r2SCAN meta-GGA gives B1 RbBr a volume of 42 Å³ per atom. Measurements on it find a volume of 40.65 Å³/atom (diffraction).

GGA-PBEsol predicts that rhombohedral Co1 Pd1 (space group R-3m) (+0.75% strain applied along the [0001] axis) has a density of states within about 0.2 eV of the Fermi level of 1.163 states/eV per atom, a mean Fermi velocity of 3.406 10⁵ m/s, a spin polarisation near the Fermi level of -74.23 % and a largest spin moment on one atom of 1.968 μB. Measurements on unstrained Co1 Pd1 (alloy, Fm-3m) find an ordered moment of 2 μB (for Co, neutron diffuse scattering).